DFT results

[r²SCAN+D3(BJ)] pyrite-type RuO2, selenium substitutional on ruthenium, 12.5% Se doping: density of electronic states g(E) within roughly 0.4 eV on either side of the Fermi level = 0.516 states/eV per atom
[HSE06+D3(BJ)] δ-GaSe: computed largest energy gap near the Fermi level = 1.696 eV, computed HOMO-LUMO gap = 1.696 eV; vs experiment: GaSe (P63mc): band gap = 3.5 eV (film, 1 layer, 77 K, scanning tunnelling spectroscopy)
[DFT (PBEsol)] Mg2Si (Fm-3m), sulfur substitutional on silicon, 1-in-16 replacement (remark: doubtful): substitution energy = -1.30 eV
[r2SCAN meta-GGA] L12 SnPt3 (Pm-3m), chromium substitutional on tin, 1-in-8 replacement: unit-cell parameter a = 4.011 Å, average distance from the impurity site to the 12 nearest atoms = 2.798 Å, volume change per atom = -1.062 %
[WC] MgNbRuAl (F-43m), (110) surface, 4.4 Å film (remark: doubtful: it includes the strain energy of another functional's geometry): surface formation energy = 1.92 J m⁻²
[DFT (PBEsol)] AuRhSr2N (P4/mmm), carbon substitutional on nitrogen, 1-in-6 replacement: density of electronic states g(E) within roughly 0.4 eV on either side of the Fermi level = 0.377 states/eV per atom
[DFT (PBEsol)] Al4PdSi (I4_1/amd): frequency of the lowest Γ-point optical mode (negative values denote imaginary frequencies) = 127.8 1/cm
[HSE12s] AlGaAsSb (Pmc2_1), (010) facet, 14.4-Å-thick slab: electron affinity χ = 4.07 eV